DFT results

MACE-MPA-0+D3(BJ) (machine-learned potential) predicts that rhombohedral ordered AlAs₀.₆Sb₀.₄ (space group No. 160) has a lowest q = 0 optical phonon frequency ν_opt (minus sign if imaginary) of 40.41 cm⁻¹.
MACE-MPA-0 (machine-learned potential) gives rhombohedral AgAlSSe (space group No. 160) a lowest q = 0 optical phonon frequency ν_opt (minus sign if imaginary) of 40.88 cm⁻¹.
PET-OMat-S (machine-learned potential) gives rhombohedral BiInNi₂Sb₂ (space group No. 160) a lowest q = 0 optical phonon frequency ν_opt (minus sign if imaginary) of 55.80 cm⁻¹.
DFT-LDA predicts that trigonal STeV (space group No. 164) (remark: doubtful) has a lowest q = 0 optical phonon frequency ν_opt (minus sign if imaginary) of 25.91 cm⁻¹.
MACE-MPA-0 (machine-learned potential) gives ZrSiS (space group P4/nmm) (+1% biaxial strain in the (001) plane) a lowest q = 0 optical phonon frequency ν_opt (minus sign if imaginary) of 138.2 cm⁻¹.
MACE-MPA-0 (machine-learned potential) gives RuNiAl2 (space group P4/mmm) (+1.6% biaxial strain in the (001) plane, other dimensions held) a lowest q = 0 optical phonon frequency ν_opt (minus sign if imaginary) of 138.8 cm⁻¹.
DFT (PBE) gives CuPt-ordered Ga2PAs (space group R3m) a lowest q = 0 optical phonon frequency ν_opt (minus sign if imaginary) of 69.25 cm⁻¹.
DFT (PBE) predicts that tetragonal BaO₆SrTi₂ (space group No. 99) has a lowest q = 0 optical phonon frequency ν_opt (minus sign if imaginary) of -117.6 cm⁻¹, an average electronic part of the relative permittivity of 5.975 and a n∞ (orientational average) of 2.444. Measurements on Ba0.5Sr0.5TiO3 (alloy, Pm-3m) find an electronic permittivity of 5.37 (298 K, square of refractive index, film deposited at 0% OMR, refractive index squared) and a refractive index of 2.37 (film, at 600 nm, 298 K).
DFT-LDA predicts that CdCl2-type Cl₂Ni has a lowest q = 0 optical phonon frequency ν_opt (minus sign if imaginary) of 184.6 cm⁻¹.
DFT (PBEsol) gives ilmenite-type O₃SnZn (space group No. 148) (under biaxial strain of +3% in the (0001) plane) a lowest q = 0 optical phonon frequency ν_opt (minus sign if imaginary) of 103.5 cm⁻¹.
MACE-MPA-0 (machine-learned potential) predicts that rhombohedral AgInTe₂ (space group No. 160) has a lowest q = 0 optical phonon frequency ν_opt (minus sign if imaginary) of 23.50 cm⁻¹.
SevenNet-0 (machine-learned potential) predicts that rhombohedral AsGaInSb (space group No. 160) has a lowest q = 0 optical phonon frequency ν_opt (minus sign if imaginary) of 50.76 cm⁻¹.
DFT (PBEsol) predicts that Pb2ZrTiO6 (space group P4mm) has a lowest q = 0 optical phonon frequency ν_opt (minus sign if imaginary) of 40.79 cm⁻¹, an average electronic part of the relative permittivity of 6.543, a n∞ (orientational average) of 2.558 and a birefringence (ne − no) of -0.085. In the lab, PbZr0.5Ti0.5O3 (alloy, P4mm) shows a refractive index of 2.54 (film, ellipsometry at 633 nm). In the lab, PbZr0.5Ti0.5O3 (perovskite, P4mm) shows an electronic permittivity of 5.64 (film, spectroscopic ellipsometry).
DFT (PBEsol) gives trigonal AsCd₂Cl (space group No. 156) (under uniaxial strain of +2% in the [0001] direction, other dimensions fixed) a lowest q = 0 optical phonon frequency ν_opt (minus sign if imaginary) of 30.18 cm⁻¹.
DFT (PBE) predicts that YPbPO (space group P4/mmm) has a lowest q = 0 optical phonon frequency ν_opt (minus sign if imaginary) of -225.6 cm⁻¹.
DFT-LDA gives wurtzite HgSe (space group No. 186) a lowest q = 0 optical phonon frequency ν_opt (minus sign if imaginary) of 28.69 cm⁻¹.